crystal & space group & system & experiment & theory & remark & volume [Å³ per atom] \\
\hline
RbGeI3 & Pm-3m & at 1.5 GPa & RbGeI3 (Pm-3m) at ambient pressure: volume 43.07 Å³/atom (diffraction) & DFT-PBE & - & 39.9 \\
GaAlAsSb & R3m & - & - & DFT-PBEsol & - & 25.7 \\
Co & Fm-3m & - & volume 11.17 Å³/atom (diffraction) & PET-OMat-S (machine-learned potential) & - & 10.9 \\
RuGe & Pm-3m & +2.4% uniaxial strain along [001] & - & DFT-PBEsol & - & 13.7 \\
HfMo$_{3}$N$_{4}$ & P$\bar{3}$m1 & - & - & DFT-PBEsol & - & 10.2 \\
Ba2SbTaO6 & R-3 & - & - & DFT-PBE & - & 15.8 \\
IrCo7 & P-6m2 & - & - & DFT-PBEsol & - & 11.1 \\
Ga$_{2}$NP & Cm & - & - & DFT-PBEsol & - & 15.4 \\
hcp Zn & P63/mmc & - & volume 15.21 Å³/atom (diffraction) & revTPSS & doubtful: it relaxed to a cell whose proportions differ from the given one's by over 8% & 13.2 \\
Cd$_{2}$S$_{4}$SeZn$_{3}$ & R3m & pressure: 1.5 GPa & - & Stillinger-Weber (force field) & - & 21.9 \\
BN & F$\bar{4}$3m & uniaxial strain ε = +1.2% along [110] & unstrained BN (F-43m): volume 5.91 Å³/atom (diffraction) & MACE-MPA-0+D3(BJ) (machine-learned potential) & - & 6.0 \\
AlC$_{2}$InTi$_{6}$ & Pmma & biaxial ε$_{∥}$ = +1.5%, (100) plane & - & PET-OMat-S (machine-learned potential) & - & 15.2 \\
S$_{2}$Sn & P4$_{2}$/mnm & - & - & MACE-MPA-0 (machine-learned potential) & - & 24.2 \\
β-N$_{4}$Sn$_{3}$ & - & - & - & PET-OMat-S (machine-learned potential) & - & 17.1 \\
AlCs$_{2}$H$_{6}$Li & Fm$\bar{3}$m & - & - & DFT-PBEsol & - & 14.3 \\
HgPb$_{4}$S$_{6}$Sn & P$\bar{3}$m1 & - & - & PET-OMat-S (machine-learned potential) & - & 25.8 \\
Al$_{5}$AsP$_{4}$ & I$\bar{4}$ & - & - & DFT-r2SCAN & - & 21.0 \\
Cd$_{4}$SSe$_{2}$Te & Cm & - & - & PET-MAD-S 1.6 (machine-learned potential) & - & 29.4 \\
In$_{3}$RbSe$_{2}$ & P6/mmm & - & - & DFT-PBEsol & doubtful & 28.1 \\
CdHg$_{3}$Mg$_{2}$O$_{6}$ & R3 & biaxial ε$_{∥}$ = +2%, (0001) plane & - & CHGNet 0.3.0 (machine-learned potential) & - & 16.3 \\
Ba$_{2}$Ge$_{3}$Ni & Fddd & - & - & DFT-PBE & - & 26.6 \\
C15 V$_{2}$Zr & - & biaxial ε$_{∥}$ = -3.6%, (001) plane & unstrained V2Zr (Fd-3m): volume 17.09 Å³/atom (diffraction) & DFT-PBEsol & - & 15.7 \\
InTe & P6$_{3}$/mmc & uniaxial strain ε = +1.6% along [11$\bar{2}$0] & unstrained InTe (Fm-3m): volume 29.22 Å³/atom (diffraction) & CHGNet 0.3.0+D3(BJ) (machine-learned potential) & - & 35.0 \\
AgLiClBr & P3m1 & - & - & PET-OMat-S (machine-learned potential) & - & 26.5 \\
CuNiV & Imm2 & - & - & DFT-PBE & - & 11.9 \\
MnBi & P63/mmc & -2.25% biaxial strain in the (11-20) plane & - & DFT-PBE & - & 23.3 \\
wurtzite InSb & P63mc & - & InSb (F-43m): volume 33.98 Å³/atom (diffraction) & DFT-PBE & - & 36.4 \\
CGe$_{3}$ & P2/m & biaxial ε$_{∥}$ = +1.2%, (001) plane & - & SevenNet-l3i5 (machine-learned potential) & - & 18.4 \\
BiInNi$_{2}$ & Pmn2$_{1}$ & biaxial ε$_{∥}$ = +1.5%, (010) plane & - & DFT-PBE & - & 18.0 \\
Al$_{2}$As$_{3}$In$_{4}$N$_{3}$ & P3m1 & - & - & DFT-PBEsol & - & 19.4 \\
MoSe$_{2}$Te$_{2}$W & P$\bar{6}$m2 & biaxial ε$_{∥}$ = -0.75%, (0001) plane & - & SevenNet-0+D3(BJ) (machine-learned potential) & - & 21.9 \\
MgHfAs2 & I-42d & - & - & PET-OMat-S (machine-learned potential) & - & 28.0 \\